Calculated properties

| compound | symmetry | system | method | result | lab value |
|---|---|---|---|---|---|
| Bi2Te3-type In<sub>2</sub>Te<sub>3</sub> | - | 2D slab, 1 layer | DFT (LDA) | vacuum work function 5.5 eV | - |
| spinel Rh<sub>2</sub>MgO<sub>4</sub> | Fd-3m, cubic | - | DFT (r2SCAN) | computed largest gap near E<sub>F</sub> 1.560 eV; computed E<sub>gap</sub> (HOMO-LUMO) 1.560 eV | - |
| K2PtCl6-type TiRb<sub>2</sub>Cl<sub>6</sub> | - | - | DFT (PBE) | average volume per atom 30 Å³/atom | volume 27.13 Å³/atom (diffraction) |
| SiC | P3m1 | - | DFT (LDA) | computed largest gap near E<sub>F</sub> 1.687 eV; computed E<sub>gap</sub> (HOMO-LUMO) 1.687 eV | SiC (6H, P63mc): band gap 2.86 eV (298 K, indirect) |
| HfTiZr2Si4O16 | C2 | neutral Si vacancy (site 1 of 3), 24-atom cell | AM05 | total spin moment m<sub>s</sub> of the cell 4 Bohr magnetons; largest single-site spin moment (m<sub>max</sub>) 0.577 Bohr magnetons | - |
| B19 IrMo (100) | - | 13.4 Å film | DFT (PBE) | γ<sub>surf</sub> 2.5 J/m² | - |
| vanadium fluoride (VF<sub>4</sub>) | - | oxygen-for-fluorine substitution (1-fold site) in a sheet, 12.5% O | PW91 | total spin moment m<sub>s</sub> of the cell 1 Bohr magnetons; largest single-site spin moment (m<sub>max</sub>) 0.828 Bohr magnetons | - |
| calcium manganese silicide (CaMnSi) | P4/nmm, tetragonal | (100) surface plane, 7.8 Å film | DFT (PBE) | vacuum work function 3.3 eV | - |